Simulation summary

NiAs-type CuSn by r2SCAN → ΔE_f 0.01 eV atom⁻¹
Ir1 Sb2 in #14 by r²SCAN+rVV10 → ΔE_f -0.43 eV atom⁻¹
SrErCd4 in P6/mmm by r2SCAN → ΔE_f -0.38 eV atom⁻¹
Hg12 Sb1 in #204 by r2SCAN → ΔE_f 0.07 eV atom⁻¹
Sc2InC in P63/mmc by r2SCAN → ΔE_f -0.68 eV atom⁻¹
BaAu5 in P6/mmm by r²SCAN+rVV10 → ΔE_f -0.46 eV atom⁻¹
Cu1 In5 Te8 in #5 by r²SCAN+rVV10 → ΔE_f -0.40 eV atom⁻¹
Pd4 Se1 in #114 by r2SCAN → ΔE_f -0.17 eV atom⁻¹
cubic perovskite BaZrO₃ by r²SCAN+rVV10 → ΔE_f -3.67 eV atom⁻¹ [experiment: formation enthalpy = -1780 kJ/mol (298 K, Barin's thermochemical tables)]
Cu1 Te3 Y4 in #65 by HSE06 → ΔE_f -1.18 eV atom⁻¹
Sc2VCo3 in R-3m by r2SCAN → ΔE_f -0.21 eV atom⁻¹
Dy2Hg3Sn3 in Pmmm by r2SCAN → ΔE_f -0.45 eV atom⁻¹
As1 Li1 Sn1 in #186 by r²SCAN+rVV10 → ΔE_f -0.31 eV atom⁻¹
Co1 Ga1 Ni3 in #166 by r2SCAN → ΔE_f -0.09 eV atom⁻¹
Au3 In4 Sr2 in #189 by r2SCAN → ΔE_f -0.65 eV atom⁻¹
Ga2GeS in I-42d by r²SCAN+rVV10 → ΔE_f -0.37 eV atom⁻¹